Simulation summary

Within MACE-MPA-0+D3(BJ) (machine-learned potential), monoclinic ordered WS1.75Se0.25 (Cm, #8) is found to have a heat of formation of -0.9 eV atom⁻¹.
Within PW91, tetragonal Ti2CaBaO6 (P4mm, #99) is found to have a heat of formation of -3.4 eV atom⁻¹.
rock-salt ScSb (Fm-3m) was studied in PBEsol, where its heat of formation equals -1.0 eV atom⁻¹. Measurements on it find a formation enthalpy of -224 kJ/mol (298 K, direct synthesis calorimetry).
Within rev-vdW-DF2, MnFeSeTe (Pmm2) is found to have a heat of formation of -0.2 eV atom⁻¹.